First-principles data

Measurements on AlN (wurtzite, P63mc) at ambient pressure find a bulk modulus of 210 GPa (300 K, adiabatic, derived from single-crystal stiffnesses). According to LAK, layered hexagonal aluminum nitride (at 10 GPa) has a bulk modulus of 265 GPa.

According to GGA-PBEsol, cubic LiRhAl2 in Fm-3m has a bulk modulus of 129 GPa.

At the PET-OMat-S (machine-learned potential) level, monoclinic TiV2NbO8 in Pm shows a bulk modulus of 102 GPa.

When WN (P-6m2) is measured, the bulk modulus is 342 GPa (powder, hydrostatic volume compression). At the GGA-PBEsol level, delta-tungsten mononitride in P-6m2 shows a bulk modulus of 406 GPa.

According to SevenNet-l3i5 (machine-learned potential), cubic antiperovskite Ca3AuN has a bulk modulus of 53 GPa.

At the CHGNet 0.3.0 (machine-learned potential) level, cubic MgTaO3 in Pm-3m shows a bulk modulus of 184 GPa.

According to PET-OMat-S (machine-learned potential), monoclinic InGa2AlSb4 in Cm has a bulk modulus of 43 GPa.

At the r²SCAN level, MgCu2-type SrPd2 (at the lattice parameters of CaPd2) shows a bulk modulus of 129 GPa.

At the PET-MAD-S 1.6 (machine-learned potential) level, monoclinic PtPdTe4 in P2/m shows a bulk modulus of 39 GPa.

According to SevenNet-0 (machine-learned potential), Ir2PtNiSi4 in Pm has a bulk modulus of 161 GPa.

At the MACE-MPA-0 (machine-learned potential) level, Fe3Co2Pt in P-3m1 shows a bulk modulus of 212 GPa.

According to MACE-MPA-0 (machine-learned potential), hexagonal CoCu in P-6m2 has a bulk modulus of 162 GPa.

Experimentally, Sc (P63/mmc) has a bulk modulus of 57 GPa (293 K, adiabatic). According to GGA-PBEsol, fcc scandium has a bulk modulus of 54 GPa.

At the SevenNet-0 (machine-learned potential) level, SnSi2Ge3 in Imm2 shows a bulk modulus of 56 GPa.

At the PET-OMAD-S+D3(BJ) (machine-learned potential) level, trigonal YSc2N3 in P-3m1 shows a bulk modulus of 198 GPa.

At the GFN1-xTB (tight binding) level, Al5PAs4 in R3m shows a bulk modulus of 68 GPa.